{"compound": "NbIr", "space_group": "Cmmm", "method": "DFT-PBEsol", "average volume per atom [Å³ per atom]": 15.7, "expt.": "NbIr (P4/mmm): volume = 15.66 Å³/atom (diffraction)"}
{"compound": "HfAlC₂", "space_group": "P4/mmm", "method": "DFT-PBEsol", "average volume per atom [Å³ per atom]": 11.2}
{"compound": "Ta₂O₅", "space_group": "C2/m", "system": "P = 9 GPa", "method": "DFT (LDA)", "average volume per atom [Å³ per atom]": 12.7, "expt.": "Ta2O5 (Pmmm) at ambient pressure: volume = 12.73 Å³/atom (diffraction)"}
{"compound": "KSr₄", "space_group": "R-3m", "method": "r2SCAN+SOC", "average volume per atom [Å³ per atom]": 59.0}
{"compound": "BaSrS2O6", "space_group": "R-3", "method": "DFT (LDA)", "average volume per atom [Å³ per atom]": 15.7}
{"compound": "ordered InP₀.₆As₀.₄", "space_group": "C2", "method": "r2SCAN+SOC", "average volume per atom [Å³ per atom]": 26.8}
{"compound": "TaNbTi₂C₂", "space_group": "P3m1", "method": "MACE-MPA-0 (machine-learned potential)", "average volume per atom [Å³ per atom]": 13.5}
{"compound": "Ru2AlGa", "space_group": "P4/mmm", "method": "revTPSS", "average volume per atom [Å³ per atom]": 13.3}
{"compound": "ZrInSi₂", "space_group": "P4/mmm", "method": "DFT-HSE06", "average volume per atom [Å³ per atom]": 18.1}
{"compound": "BaPtAs₂", "space_group": "P2/m", "method": "BEEF-vdW", "average volume per atom [Å³ per atom]": 26.4}
{"compound": "Ir₈CoRu", "space_group": "P4/m", "method": "MACE-MPA-0 (machine-learned potential)", "average volume per atom [Å³ per atom]": 14.1}
{"compound": "TaVSi2Sb2", "space_group": "P4mm", "method": "DFT-r2SCAN", "average volume per atom [Å³ per atom]": 17.3}
{"compound": "SrPdGe₃", "space_group": "I4mm", "system": "P = 5 GPa", "method": "DFT-PBEsol", "average volume per atom [Å³ per atom]": 19.2}
{"compound": "MnNi2Ga", "space_group": "Fm-3m", "method": "DFT-r2SCAN", "average volume per atom [Å³ per atom]": 12.0}
{"compound": "ZrIrCuIn", "space_group": "F-43m", "method": "optB86b-vdW", "average volume per atom [Å³ per atom]": 17.0}
{"compound": "MgZnCdSnSe4", "space_group": "I-4", "method": "DFT (LDA)", "average volume per atom [Å³ per atom]": 27.8}
{"compound": "HIrS2", "space_group": "P3m1", "method": "PET-OMat-S (machine-learned potential)", "average volume per atom [Å³ per atom]": 16.8}
{"compound": "SrCaTi₂SnO₈", "space_group": "Cm", "method": "r2SCAN-L", "average volume per atom [Å³ per atom]": 13.5}
{"compound": "NbRhPtCu", "space_group": "I-4m2", "method": "DFT-HSE06", "average volume per atom [Å³ per atom]": 14.4}
{"compound": "TiIrAg₂", "space_group": "P4/mmm", "method": "SCAN", "average volume per atom [Å³ per atom]": 15.6}
{"compound": "TiNbAlC", "space_group": "P-6m2", "method": "PET-OMAD-S (machine-learned potential)", "average volume per atom [Å³ per atom]": 13.9}
{"compound": "SrNiSi", "space_group": "P4/nmm", "method": "HISS+SOC", "average volume per atom [Å³ per atom]": 23.9}
{"compound": "BaSrSbI", "space_group": "R3m", "method": "optB88-vdW", "average volume per atom [Å³ per atom]": 43.3}
{"compound": "CoNi₃Ga₄Ge₄", "space_group": "I-42m", "system": "-2.4% axial strain in the [110] direction", "method": "DFT-HSE06", "average volume per atom [Å³ per atom]": 14.2}